Simulation summary

HSEsol run on ordered Hf0.5Zr0.5SSe in P-3m1, -1% biaxial strain in the (0001) plane (remark: doubtful: the step to a band edge, which was taken from another method's bands, may not hold here) finished: calculated smallest valence-to-conduction band gap at the same k-point = 1.628 eV
HSE06@PBE run on SnSi5C6 in P3m1 finished: calculated smallest valence-to-conduction band gap at the same k-point = 3.360 eV
HSE06@PBE run on wurtzite GaP in P63mc finished: calculated smallest valence-to-conduction band gap at the same k-point = 2.180 eV; vs lab value: GaP (wurtzite, P63mc): band gap 2.13 eV (nanostructure, 4 K)
HSE06@PBE run on K2TaNbO6 in P4mm, -1.5% uniaxial strain along [100] finished: calculated smallest valence-to-conduction band gap at the same k-point = 4.330 eV
HSE06+D3(BJ) run on příbramite (copper antimony diselenide) in Pnma, -1% biaxial strain in the (010) plane finished: calculated smallest valence-to-conduction band gap at the same k-point = 1.294 eV
PBE0 run on ordered Sn0.5Si0.5O2 in Pnc2 finished: calculated smallest valence-to-conduction band gap at the same k-point = 4.659 eV
PBE run on ordered InGa0.5Al0.5O3 in R3, +4.5% biaxial strain in the (10-10) plane, other dimensions held finished: calculated smallest valence-to-conduction band gap at the same k-point = 1.551 eV
HSE06 run on Na2H2OS in Pm finished: calculated smallest valence-to-conduction band gap at the same k-point = 4.759 eV
PW91 run on Li2ZrN2 (lithium zirconium nitride) in P-3m1 finished: calculated smallest valence-to-conduction band gap at the same k-point = 2.406 eV
PBE0@PBE run on ordered Hf0.5Zr0.5O2 in P-4m2, +0.8% biaxial strain in the (110) plane finished: calculated smallest valence-to-conduction band gap at the same k-point = 7.063 eV
HSE06 run on ordered Sc0.75Ga0.25N in Cmmm, on the lattice of Sc3InN4 finished: calculated smallest valence-to-conduction band gap at the same k-point = 1.694 eV
rSCAN run on ordered Ga0.5In0.5N in P3m1 finished: calculated smallest valence-to-conduction band gap at the same k-point = 0.567 eV; vs lab value: Ga0.5In0.5N (alloy, wurtzite, P63mc): band gap 1.75 eV (film, 295 K, optical absorption)